Calculations on Dy2SiTe (space group R-3m, no. 166) with PBE yield a density of 7.32 g/cm³, an energy above competing phases of -32 meV/atom and a states at Fermi level of 0.17 per eV per atom.
With PBE, we obtain for Chevrel-phase LaMo6S8 a formation energy of -0.97 eV per atom.
Calculations on Na7Bi3O10 (space group P-1, no. 2) with r2SCAN+D3 yield a formation energy of -1.54 eV per atom.
Calculations on RbCuTe (space group P63/mmc, no. 194) with r2SCAN+rVV10 yield a volume of 30.2 Å³ per atom.
Calculations on (H3O)Cl3·H2O (space group Pc, no. 7) with r2SCAN+D4 yield a density of 1.67 g/cm³ and an energy above competing phases of 54 meV/atom.
With r2SCAN, we obtain for ThNi4Al (space group Cmmm, no. 65) a volume of 14.4 Å³ per atom.
Calculations on InI (space group Pm-3m, no. 221) with r2SCAN+rVV10 yield a magnetic moment of 0.00 μB per atom.
With PBE, we obtain for TbPt3Be2 (space group P6/mmm) (remark: 4f moments left out) a magnetic moment of 0.00 μB per atom.
With PBE, we obtain for Mg2In5Ga (space group P4/mmm, no. 123) a formation energy of -0.03 eV per atom.
Calculations on Mn2Co5Sb (space group R-3m) with r2SCAN yield a magnetic moment of 1.93 μB per atom.
Calculations on orthorhombic SrTcO3 with r2SCAN yield a largest atomic moment of 1.50 μB, a magnetisation of 0.00 T and a lead of parallel spins over the best other order of -348.6 meV per magnetic atom. Experiment gives it an ordered moment of 1.9 μB (perovskite, powder, for Tc, earlier experiment).
With r2SCAN+rVV10, we obtain for NiZrS2 (space group C2/m, no. 12) a calculated band gap of 0.00 eV.
Calculations on TiOsP2 (space group P21/m, no. 11) with r2SCAN+rVV10 yield a magnetic moment of 0.00 μB per atom.
Calculations on MnAs2S4 (space group Ibam, no. 72) with r2SCAN+rVV10 yield a magnetic moment of 0.00 μB per atom.
Calculations on NiPtO2 (space group R-3m) with r2SCAN yield a formation energy of -0.92 eV per atom.
With r2SCAN, we obtain for Cu2CdO2 (space group P41212, no. 92) a density of 6.74 g/cm³, an energy above competing phases of 50 meV/atom and a cohesive energy of 3.66 eV/atom.
Calculations on MgPt(CN)2 (space group P63/mmc, no. 194) with r2SCAN yield a calculated band gap of 0.00 eV.
With r2SCAN, we obtain for LiRhSi (space group P4/nmm) a magnetic moment of 0.00 μB per atom.
Calculations on Na2PoI6 (space group P-31m, no. 162) with r2SCAN yield an electronic permittivity by r2SCAN of 5.28.
Calculations on Cs2InAlH6 (space group Fm-3m, no. 225) with r2SCAN yield a volume of 16.9 Å³ per atom.
With PBE, we obtain for Mn2Pd (space group I4/mmm, no. 139) a volume of 14.2 Å³ per atom.
With PBE, we obtain for Cu4Sc5O10 (space group C2/m, no. 12) a magnetic moment of 0.05 μB per atom.
With PBEsol+DMFT at 600 K, we obtain for NaNiCo2O6 (space group C2/m) (double counting: following, kelvin: 600) a magnetic ions' share of the states at the poorer edge of the gap by DMFT, taken as 0 if there is no gap or a wide band sets it of 0.0 %.
Calculations on Zr6Co2Cu (space group I4/mcm, no. 140) with r2SCAN yield a volume of 18.5 Å³ per atom.
Calculations on NdPtGe (space group Imm2, no. 44) with PBE yield a volume of 21.1 Å³ per atom.
Calculations on Tl5YS4 (space group P2/m) with r2SCAN+rVV10 yield a bulk modulus of 32 GPa.
With r2SCAN+rVV10, we obtain for KLiWO4 (space group P63, no. 173) a density of 4.12 g/cm³, an energy above competing phases of 28 meV/atom and a cohesive energy of 5.58 eV/atom.
Calculations on Sr2CoMnO5 (space group Cm, no. 8) with r2SCAN yield a formation energy of -2.28 eV per atom.
Calculations on MoCl3 (space group Fddd) (transition: Néel) with r2SCAN+U+rVV10 fit to orders yield a mean-field Néel temperature by the fit to orders of 105 K, a Curie-Weiss temperature by the fit to orders of -100 K, a magnon bandwidth by the fit to orders of 19 meV and a magnon speed by the fit to orders of 7.3 km/s.
With r2SCAN, we obtain for glaserite-type K3TmV2O8 a density of 3.84 g/cm³ and an energy above competing phases of -35 meV/atom.
With r2SCAN+rVV10, we obtain for Fr2PdBr2Cl2 (space group Cmce, no. 64) a formation energy of -1.49 eV per atom.
Calculations on pavonite (AgBi3S5) with r2SCAN+D4 yield a density of 6.73 g/cm³ and an energy above competing phases of -3 meV/atom. Experimentally, AgBi3S5 (C2/m) has a density of 6.8 g/cm³ (pavonite, synthetic).